Simulation summary

HSE06 predicts that a (10-10) film of Ca2MgIn6 intermetallic (about 11 Å thick (on the ordered crystal's own axes), with Tl for the outermost In) has a work function of 3.46 eV.
SG4 predicts that the orthorhombic zinc cadmium telluride Zn2CdTe3 (100) surface (No. 36) (6.6 Å film) (remark: doubtful: it includes the strain energy of another functional's geometry) has a surface energy of 0.25 J/m2.
r2SCAN predicts that a neutral V_Cu center (site 3 of 3) in tetragonal Sr2Cu4GeAs3 (No. 115) (30-atom cell, from the pure elements) has a formation energy of 0.53 eV.
AM05 gives a neutral V_Ti center (site 1 of 2) in tetragonal Ti3NbPt12 intermetallic (No. 123) (32-atom cell, from the pure elements) (remark: doubtful: it includes the strain energy of another functional's geometry) a formation energy of 3.49 eV.
r²SCAN+rVV10 gives rhombohedral Sb2Se2Te (No. 166) a calculated widest gap near the Fermi level of 0.633 eV and a calculated gap between filled and empty levels of 0.633 eV.
r²SCAN+D3(BJ) gives a sheet of monoclinic ordered PtSe1.4Te0.6 (No. 8) (1 layer) a mean distance to the nearest neighbour of 2.542 Å, a height between the outermost atoms of 3.066 Å, a lattice constant a of 3.771 Å and a lattice constant b of 32.62 Å.
r²SCAN+D3(BJ) predicts that a Sb_Ta center in trigonal TaSn3S7Se (No. 156) (1 in 4) has a substitution energy of 1.84 eV.
r2SCAN predicts that hexagonal TaW2 intermetallic (No. 194) has a lattice constant a of 5.282 Å, a lattice constant c of 8.604 Å, a density of 17.53 g/cm³, a mean distance to the nearest neighbour of 2.745 Å and a mean distance from Ta to its 16 nearest neighbours of 3.126 Å.
HSE06 predicts that the monoclinic tin bismuth selenide Sn5BiSe6 (010) surface (No. 12) (12.4 Å film) (remark: doubtful: it includes the strain energy of another functional's geometry) has a surface energy of 0.18 J/m2.
SevenNet-l3i5 (machine-learned potential) gives ScV2B6 (P6/mmm) (remark: without LO-TO splitting) a highest zone-center phonon frequency of 936 cm-1.
r²SCAN+D3(BJ) gives a neutral Ne_i center in hcp Ba (No. 194) (36-atom cell) a density of states within about 0.4 eV of the Fermi level of 1.710 states/eV per atom.
rVV10 predicts that a neutral V_Sn center (site 2 of 4) in trigonal ordered SnS0.75Se0.5Te0.75 (No. 156) (36-atom cell) has a density of states within about 0.4 eV of the Fermi level of 0.319 states/eV per atom.
MS0 predicts that rhombohedral bismuth ruthenium aluminum oxide BiRu2AlO6 (No. 146) has a density of states within about 0.4 eV of the Fermi level of 0.324 states/eV per atom, a spin polarisation near the Fermi level of -86.81 % and a largest spin moment on one atom of 0.898 μB.
r2SCAN predicts that a Ga_Sn center in monoclinic ordered Sn0.125Si0.875 (No. 11) (1 in 8) has a density of states within about 0.4 eV of the Fermi level of 0.113 states/eV per atom.
PBEsol+DMFT predicts that the monoclinic calcium chromium oxide Ca2Cr3O8 (110) surface (No. 12) (5.1 Å film) has a largest lasting moment of a d shell in the paramagnet of 2.860 μB and a largest instantaneous moment of a d shell of 3.023 μB.
PET-MAD-S 1.6+D3(BJ) (machine-learned potential) predicts that rhombohedral barium strontium vanadium oxide Ba2SrV2O8 (No. 166) has a volume of 15.2 Å³/atom.
MS-B86bl gives a Sb_Au center in A15 V3Au (12.5% Sb) a density of states within about 0.4 eV of the Fermi level of 1.255 states/eV per atom.
optPBE-vdW gives a Ru_Hf center in tetragonal hafnium nickel silicide HfNi2Si2 (No. 139) (1 in 5) a density of states within about 0.4 eV of the Fermi level of 0.545 states/eV per atom.
MACE-MPA-0 (machine-learned potential) gives Bi substituting for Ge in Ni9Ge2As (P4/mmm) (1 in 8) a substitution energy of 1.92 eV.
TM predicts that NbCrGaC (P63mc) has a density of states within about 0.4 eV of the Fermi level of 0.664 states/eV per atom.
r2SCAN gives tetragonal MgTi2Pt2 intermetallic (No. 127) a formation energy of -0.84 eV/atom.
r2SCAN predicts that the (10-10) surface of Zr3Rh2NiGa3 (P-62m) (18.5 Å film) has a mean distance to the nearest neighbour of 2.605 Å, a distance between the film's outermost nuclei of 16.81 Å and a shortest distance between two atoms of 2.478 Å.
rVV10 gives a sheet of Ge2PtSe2Te2 (C2/m) (2 layers) an ionization energy of 5.35 eV.
HSE06 gives a Hf_Sc center (site 1 of 3) in monoclinic Sc5SiS5 (No. 12) (1 in 20) a density of states within about 0.4 eV of the Fermi level of 0.195 states/eV per atom.
MS0 gives the (11-20) surface of SrAuAg2 (R3m) (9.3 Å film) a density of states within about 0.2 eV of the Fermi level of 0.375 states/eV per atom.
r2SCAN predicts that Cd substituting for Fe in FeCo2Ga (Fm-3m) (1 in 8) has a density of states within about 0.4 eV of the Fermi level of 0.540 states/eV per atom, a spin polarisation near the Fermi level of -31.54 %, a net spin moment of the cell of 38.34 μB and a largest spin moment on one atom of 2.991 μB.
vdW-DF3-opt2 predicts that orthorhombic titanium zinc oxide Ti2ZnO (No. 63) has a density of states within about 0.2 eV of the Fermi level of 0.738 states/eV per atom.
rSCAN gives a neutral Ti vacancy (next to 5 C and 1 N) in TiNbCN (P4mm) (32-atom cell, from the pure elements) (remark: doubtful: it includes the strain energy of another functional's geometry) a formation energy of 4.70 eV.
r2SCAN gives RbO4Br (Pnma) a volume of 18.1 Å³/atom.
HSE06 gives hexagonal Ti3Pt2NiAl3 intermetallic (No. 189) a calculated band gap of 0.00 eV.
LDA predicts that monoclinic titanium molybdenum sulfide TiMo2S6 (No. 8) has a density of states within about 0.2 eV of the Fermi level of 0.372 states/eV per atom.
BEEF-vdW gives an Ag_Sn center in ilmenite-type ZnSnO3 (No. 148) (1 in 8) a calculated widest gap near the Fermi level of 0.701 eV and a calculated gap between filled and empty levels of 0.000 eV. When undoped ZnSnO3 (R-3) is measured, the optical gap is 3.7 eV (at an unstated temperature, by optical absorption).